Computed values

AlInGa2O4F4 (space group Amm2) / DFT (PBEsol) / mean electron mass 0.31 m_e
In2SnSi3O11 (space group P1, triclinic) / DD-r²SCANH / calculated smallest direct gap 5.859 eV
ZrAu2 intermetallic (space group I4/mmm, tetragonal), at the lattice parameters of NbAu2 / DFT (r2SCAN) (remark: without LO-TO splitting) / top optical phonon 207 cm-1
TiVS2Te2 (space group P-6m2), on the lattice of TiMoS2Te2 / r²SCAN+rVV10 (remark: without LO-TO splitting) / top optical phonon 368 cm-1
potassium sodium osmium oxide KNaOsO4 (space group I-4, tetragonal) / hybrid DFT (HSE06) / density 3.741 g/cm³ / mean distance to the nearest neighbour 1.997 Å / lattice constant a 6.080 Å / lattice constant c 7.596 Å / mean distance from the K site to its 8 nearest neighbours 2.987 Å
Hf2MoIn intermetallic (space group P4/mmm, tetragonal) / hybrid DFT (HSE06) / lowest optical phonon at the zone centre (negative if imaginary) 86.13 cm⁻¹
TiRh5 intermetallic (space group Cmmm, orthorhombic), at 15 GPa / HISS / volume 12.9 Å³/atom
titanium nickel platinum germanide Ti2NiPtGe2 (space group P-4m2, tetragonal) / MS0 / volume 16.0 Å³/atom
Ti3ZnGa3Ge2 (space group P-62m) / PBEsol+DMFT / calculated band gap 0.00 eV
ordered Rb0.5K0.5BiF4 (space group C2/m, monoclinic) / BEEF-vdW (remark: doubtful) / mean electron mass 1.36 m_e
silver copper indium telluride AgCuIn2Te4 (space group I-42m, tetragonal) / TM / energy of formation -0.17 eV/atom
P2Te (space group P2_1/m, monoclinic) / r²SCAN+D3(BJ) / density 4.396 g/cm³ / mean distance to the nearest neighbour 2.328 Å / lattice constant a 5.239 Å / lattice constant b 3.588 Å / lattice constant c 7.952 Å / β of the conventional cell 106.7 °
lithium iridium sulfide LiIrS2 (space group P-3m1, trigonal) / r²SCAN+D3(BJ)-ATM / energy of formation -0.97 eV/atom
Mg2Li (space group C2/c) / r²SCAN+SOC / density of states within about 0.2 eV of the Fermi level 0.408 states/eV per atom
ordered Ga0.4Al0.6Bi (space group I-4m2, tetragonal) / DFT (PBEsol) / volume 31.9 Å³/atom
rubidium gold oxide RbAuO2 (space group Cmcm, orthorhombic) / WC / volume 21.8 Å³/atom; vs measured: volume 20.89 Å³/atom (diffraction)
HgCd2STe2 (space group Cm, monoclinic) / DFT (r2SCAN) / mean electron mass 0.06 m_e
Co4HfGa3 intermetallic (space group Im-3m, cubic) / HSE12 (remark: doubtful) / volume 14.3 Å³/atom
silver magnesium gallium selenide AgMg2GaSe4 (space group I-42m, tetragonal) / DFT (PBEsol) / mean electron mass 0.13 m_e
AlGa3AsSb3 (space group Pmm2) / rMGGAC (remark: doubtful) / hole mass (harmonic mean over directions) 0.219 m_e
zinc thallium selenide ZnTl2Se4 (space group I-4, tetragonal), at the lattice parameters of ZnIn2Se4 / hybrid DFT (HSE06) / calculated smallest direct gap 1.037 eV
MgZnCdBeSe4 (space group I-4, tetragonal) / Hartree-Fock / shear modulus (Hill average) 29.08 GPa / Young's modulus (Hill average) 74.50 GPa / elastic constant C11 85.23 GPa / elastic constant C12 43.87 GPa / elastic constant C13 43.77 GPa
ordered SnS0.2Se0.6Te0.2 (space group R3m, rhombohedral) / DFT (r2SCAN) (remark: doubtful: the gap is so narrow that the bands may be inverted) / mean electron mass 0.14 m_e
Cu3SeF2 (space group Immm), on the lattice of Ag3SeF2 / DFT (PBEsol) / calculated band gap 0.00 eV